MgMoO4·H2O (C2/c); r²SCAN; volume 11.9 Å³ per atom [experimental value: MgMoH2O5 (P-1): volume 11.79 Å³/atom (diffraction)]
ThRu3B2 (10-10) (P6/mmm); r²SCAN; surface energy 2.31 J/m²
CaAlGeH (R-3m); r2SCAN+rVV10; density 3.14 g/cm³; energy above competing phases 40 meV/atom; cohesive energy 3.61 eV/atom
Dy6Ni16Ga7 (Fm-3m); r²SCAN; energy of formation -0.54 eV per atom
layered LiVO2 (R-3m); r2SCAN+U; largest atomic moment 1.48 μB; magnetisation 0.00 T
PaAl4 (I4/mmm); r²SCAN; density 5.91 g/cm³; energy above competing phases 98 meV/atom; cohesive energy 4.28 eV/atom; states at Fermi level 1.11 per eV per atom
Pb3Br2F4 (I4/mmm); r2SCAN+rVV10; energy of formation -2.12 eV per atom
schafarzikite-type zinc antimonite; HSE06; calculated least direct gap 3.65 eV
AcRuGa2 (Cmcm); r²SCAN; volume 22.3 Å³ per atom
GaN, doped with 10^15 cm⁻³ Mg, grown at 780 °C with anion share 1 and 10^0 bar of hydrogen, annealed at 780 °C; VASP (PBEsol with hybrid band edges) (remark: hydrogen from H2 or its compound with the anion, whichever gives it the lower chemical potential); acceptor level 0.529 eV
1.1 µm of Ga2AsP, doped to 1e15 cm⁻³; VASP (mBJ); breakdown voltage 51.1 V; electrons' drift velocity at breakdown 0.573 10⁷ cm/s; field at which holes ionise 10⁴ times per cm 0.467 MV/cm
LiIn(IO3)4 (P-1), (001) surface; HSE06, with the vacuum from r2SCAN+rVV10; ionisation energy by HSE06 at the most stable face 7.73 eV; electron affinity by HSE06 2.93 eV
Os2AgGaAl2 (P4mm); r²SCAN; density 11.77 g/cm³; cohesive energy 5.09 eV/atom; states at Fermi level 0.29 per eV per atom
elpasolite Na2LiAlH6; r²SCAN; net moment 0.00 μB per atom
HfZr2 (110) (C2/m); r²SCAN; surface energy 2.00 J/m²
La3Fe2H15 (R3m); HSE06; calculated least direct gap 2.80 eV